In2SnS in I-42d, no. 122 was studied in HSE06+D3, where its calculated band gap equals 0.4 eV.

Within DD-r2SCANH, BaSm2O4 in Pnma (remark: 4f levels left out) is found to have a calculated band gap of 5.6 eV.

When SrAl2O4 (P21) is measured, the optical gap is 6.5 eV (onset of fundamental absorption in VUV spectra). Within r2SCAN+rVV10, SrAl2O4 in P21 is found to have a calculated band gap of 4.9 eV.

Mg2MnSnO6 in R3 was studied in r²SCAN, where its calculated band gap equals 2.9 eV.

Within r²SCAN, Ni2CrSe4 in C2/m is found to have a calculated band gap of 0.0 eV.

C14 Laves phase KAu2 in P6_3/mmc, no. 194 was studied in r²SCAN, where its calculated band gap equals 0.0 eV.

Within r2SCAN+U, Cu3Mg2O5 in Cmmm, no. 65 is found to have a calculated band gap of 1.3 eV.

Within HSE06, NaScSi2O6 in C2/c, no. 15 is found to have a calculated band gap of 7.1 eV.

Within r2SCANh, BeCdSn2P4 in I-4 is found to have a calculated band gap of 1.7 eV.

titanium(IV) carbonate (Ti(CO3)2) in P2_1/c, no. 14 was studied in HSE06, where its calculated band gap equals 3.5 eV.

Within DD-r2SCANH with spin-orbit coupling, magnesium hafnate (MgHfO3) in R-3, no. 148 is found to have a calculated band gap of 8.1 eV.

Bi4(P2Se6)3 in P-1, no. 2 was studied in HSE06, where its calculated band gap equals 2.0 eV.

Within HSE06, Ca2Ta2O7 in C2/m is found to have a calculated band gap of 6.3 eV.

Within G0W0 with spin-orbit coupling, Zn3BeO4 in I-42m is found to have a calculated band gap of 4.0 eV.

Ca2HfO4 in Pbam was studied in DD-RSH-CAM with spin-orbit coupling, where its calculated band gap equals 7.0 eV.

MgNi2Ge2 in I4/mmm, no. 139 was studied in r²SCAN, where its calculated band gap equals 0.0 eV.